DFT results

compound	symmetry	case	method	remark	result	expt.
Al₃Cu₃Ni	R3m	-	PET-OMat-S (machine-learned potential)	-	softest optical mode frequency at q = 0 (negative if unstable) 56.06 1/cm	-
RuPt₉Mg₂	P4/mmm	-	r2SCAN	-	mean atomic volume 15.1 Å³/atom	-
MnMg₇O₈	P4/mmm	-	rigid-ion Morse (force field)	-	mean atomic volume 9.7 Å³/atom	-
Li4AlGa3O8	P1	-	r2SCAN	-	mean atomic volume 10.6 Å³/atom	-
Ga₆As₅Sb	P3m1	-	PBEsol	-	softest optical mode frequency at q = 0 (negative if unstable) 34.25 1/cm	-
ScGeNO₂	Imma	at the lattice parameters of ScTiNO₂	PBEsol	-	energy at which optical absorption first reaches 10 per micrometre 2.456 eV; reflectance (589 nm) 26.32 %; real refractive index (589 nm) 3.100; imaginary refractive index (589 nm) 0.132; real refractive index (193 nm) 1.959; imaginary refractive index (193 nm) 1.617	-
Al₆As₅Sb	P3m1	-	r2SCAN	-	lattice constant a 4.073 Å; lattice constant c 19.98 Å; ρ_calc 3.809 g cm⁻³; ⟨d_NN⟩ 2.472 Å	-
V₂TaHfC₄	C2/m	-	SCAN	-	density of states within about 0.2 eV of the Fermi energy 0.428 states/eV per atom	-
MoTi₃Si₂	P3̄m1	-	r2SCAN	-	ρ_calc 5.526 g cm⁻³; ⟨d_NN⟩ 2.582 Å; lattice constant a 4.422 Å; lattice constant c 5.247 Å; ⟨d⟩ from the Si site to its 14 NNs 2.916 Å	-
Pt₄Zr₂HfGe₄	Immm	at the lattice parameters of HfZr₂Ni₄Ge₄	PBEsol	-	Debye temperature from elastic wave velocities 374.6 K	-
ordered SnPbSe₀.₅Te₁.₅	I4/mmm	-	r2SCAN	-	formation energy from the elements -0.40 eV per atom	-
Sr2Zn3Ga4Sn	P-4m2	-	PET-MAD-S 1.6 (machine-learned potential)	without LO-TO splitting	maximum zone-center phonon frequency (no LO-TO splitting) 211 1/cm	-
hexagonal palladium silicide	-	uniaxial strain ∥ [112̄0]: +1.5%	SevenNet-0 (machine-learned potential)	doubtful: it relaxed to a cell whose proportions differ from the given one's by over 8%	mean atomic volume 14.6 Å³/atom	unstrained Pd2Si (P-62m): volume = 13.94 Å³/atom (diffraction)
cubic tungsten trioxide	-	P = 5 GPa	r2SCAN	-	mean atomic volume 13.5 Å³/atom	WO3 (P21/c) at ambient pressure: volume = 13.22 Å³/atom (diffraction)
Ga₂MgSiAs₄	Fmm2	-	HSE06	-	lattice constant a 8.163 Å; b-axis lattice constant 8.166 Å; lattice constant c 11.11 Å; ρ_calc 4.408 g cm⁻³; ⟨d_NN⟩ 2.414 Å	-
Ni₂CuMg₅O₈	P4/mmm	-	r2SCAN+rVV10	doubtful	formation energy from the elements -2.28 eV per atom	-